Simulation summary

optB86b-vdW predicts that fcc Co has an elastic constant C12 of 185.9 GPa, an elastic constant C44 of 154.3 GPa, a largest spin moment on one atom of 1.629 μB, a Poisson's ratio (Hill average) of 0.296, a longitudinal speed of sound in a polycrystal of 6.344 km/s and a transverse speed of sound in a polycrystal of 3.416 km/s. In experiments on it, the C12 is 160 GPa (298 K), the C44 is 92 GPa (298 K) and the Poisson's ratio is 0.337 (β (fcc), 298 K). In experiments on Co (P63/mmc), the longitudinal speed of sound is 5.73 km/s (polycrystal) and the transverse speed of sound is 3000 m/s. In experiments on Co (cubic close-packed (fcc), nanocrystalline, Fm-3m), the ordered moment is 1.8 μB (film, 21.6 nm, for Co, 300 K, SQUID magnetometry). DFT (r2SCAN) predicts that Ni (Fm-3m, no. 225) has an elastic constant C12 of 171.1 GPa, an elastic constant C44 of 144.2 GPa, a largest spin moment on one atom of 0.766 μB, a Poisson's ratio (Hill average) of 0.289, a longitudinal speed of sound in a polycrystal of 6.201 km/s and a transverse speed of sound in a polycrystal of 3.375 km/s. In experiments on it, the C12 is 150 GPa (rounded values), the C44 is 124.2 GPa (single crystal, 298 K), the ordered moment is 0.6 μB (fcc, for Ni, 0 K, neutron diffraction), the Poisson's ratio is 0.31 (293 K), the longitudinal speed of sound is 6.04 km/s (polycrystal, 295 K) and the transverse speed of sound is 2.96 km/s (polycrystal, 293 K). DFT (r2SCAN) predicts that bcc Fe (Im-3m, no. 229) has an elastic constant C12 of 162.9 GPa, an elastic constant C44 of 100.8 GPa, a largest spin moment on one atom of 2.736 μB, a Poisson's ratio (Hill average) of 0.343, a longitudinal speed of sound in a polycrystal of 5.877 km/s and a transverse speed of sound in a polycrystal of 2.872 km/s. When it is measured, the C12 is 141 GPa (α, bcc, single crystal, 298 K), the C44 is 117 GPa (single crystal, 298 K), the ordered moment is 2.18 μB (for Fe, spin moment, 3d plus 4s, neutron diffraction), the Poisson's ratio is 0.29 (α, bcc), the longitudinal speed of sound is 5.85 km/s (polycrystal, 293 K) and the transverse speed of sound is 3.24 km/s (polycrystal, 295 K). DFT (PBEsol) gives fcc Cu (remark: doubtful) an elastic constant C12 of 145.0 GPa, a Poisson's ratio (Hill average) of 0.341 and a longitudinal speed of sound in a polycrystal of 5.114 km/s. Measurements on it find a C12 of 123 GPa (fcc, single crystal, 298 K), a Poisson's ratio of 0.343 (rolled) and a longitudinal speed of sound of 4.7 km/s (polycrystal, 293 K). DFT (r2SCAN) gives MnFe (Pm-3m, no. 221) an elastic constant C12 of 95.84 GPa, an elastic constant C44 of 44.94 GPa, a largest spin moment on one atom of 3.294 μB, a Poisson's ratio (Hill average) of 0.339, a longitudinal speed of sound in a polycrystal of 4.911 km/s and a transverse speed of sound in a polycrystal of 2.422 km/s. DFT (PBE) predicts that L12 Pt3Mn (Pm-3m) has an elastic constant C12 of 173.1 GPa, an elastic constant C44 of 115.1 GPa, a largest spin moment on one atom of 3.807 μB, a Drude plasma energy (mean over directions) of 5.949 eV, a resistivity times mean free path, ρλ (mean over directions) of 7.721 10⁻¹⁶ Ω m² and a Poisson's ratio (Hill average) of 0.314. In experiments on it, the ordered moment is 3.6 μB (for Mn). DFT (r2SCAN) gives TaCrC2 (P4/mmm, no. 123) an elastic constant C12 of 175.6 GPa, an elastic constant C13 of 101.7 GPa, an elastic constant C33 of 683.9 GPa, an elastic constant C44 of 162.2 GPa and a largest spin moment on one atom of 2.291 μB. DFT (PBE) predicts that L12 Pt3Fe (Pm-3m) (remark: not the ground state) has an elastic constant C12 of 183.8 GPa, an elastic constant C44 of 105.5 GPa, a largest spin moment on one atom of 3.215 μB, a Drude plasma energy (mean over directions) of 5.691 eV, a resistivity times mean free path, ρλ (mean over directions) of 8.053 10⁻¹⁶ Ω m² and a Poisson's ratio (Hill average) of 0.330. Measurements on it find an ordered moment of 3.3 μB (for Fe, neutron diffraction). DFT (LDA) predicts that VO2 (Fm-3m, no. 225) has an elastic constant C12 of 139.4 GPa, an elastic constant C44 of 69.85 GPa, a largest spin moment on one atom of 1.056 μB, a Poisson's ratio (Hill average) of 0.327, a longitudinal speed of sound in a polycrystal of 9.225 km/s and a transverse speed of sound in a polycrystal of 4.682 km/s. DFT (PBE) predicts that TiAg3 (Pm-3m) has an elastic constant C12 of 89.28 GPa, an elastic constant C44 of 37.92 GPa, a largest spin moment on one atom of 1.361 μB and a Poisson's ratio (Hill average) of 0.414. DFT (PBE) gives fcc CrH2 (remark: not the ground state) an elastic constant C12 of 91.07 GPa, an elastic constant C44 of 95.23 GPa, a largest spin moment on one atom of 0.752 μB, a Poisson's ratio (Hill average) of 0.245, a longitudinal speed of sound in a polycrystal of 7.476 km/s and a transverse speed of sound in a polycrystal of 4.347 km/s. DFT (r2SCAN) gives L12 CoNi3 (Pm-3m, no. 221) an elastic constant C12 of 197.9 GPa, an elastic constant C44 of 104.3 GPa, a largest spin moment on one atom of 1.981 μB, a Poisson's ratio (Hill average) of 0.356, a longitudinal speed of sound in a polycrystal of 5.903 km/s and a transverse speed of sound in a polycrystal of 2.792 km/s. In experiments on CoNi3 (alloy, Fm-3m), the ordered moment is 1.9 μB (for Co, neutron diffuse scattering). revPBE gives CrNbC2 (P4/mmm, no. 123) an elastic constant C12 of 160.4 GPa, an elastic constant C13 of 97.99 GPa, an elastic constant C33 of 535.4 GPa, an elastic constant C44 of 137.6 GPa and a largest spin moment on one atom of 1.970 μB. DFT (PBEsol) predicts that SmY (P63/mmc, no. 194) (remark: not the ground state) has an elastic constant C12 of 22.49 GPa, an elastic constant C13 of 9.72 GPa, an elastic constant C33 of 62.99 GPa, an elastic constant C44 of 16.80 GPa, a largest spin moment on one atom of 5.985 μB and a Poisson's ratio (Hill average) of 0.235. DFT (PBE) predicts that Heusler Co2MnSi (Fm-3m) has an elastic constant C12 of 172.7 GPa, an elastic constant C44 of 144.8 GPa, a largest spin moment on one atom of 2.896 μB, a Poisson's ratio (Hill average) of 0.287, a longitudinal speed of sound in a polycrystal of 7.000 km/s and a transverse speed of sound in a polycrystal of 3.825 km/s. In the lab, Co2MnSi (Fm-3m) shows an ordered moment of 3.57 μB (Heusler, for Mn). DFT (PBE) gives BaMnZn2 (P4/mmm) (spins ferromagnetic) an elastic constant C12 of 41.91 GPa, an elastic constant C13 of 34.93 GPa, an elastic constant C33 of 107.7 GPa and an elastic constant C44 of 33.07 GPa.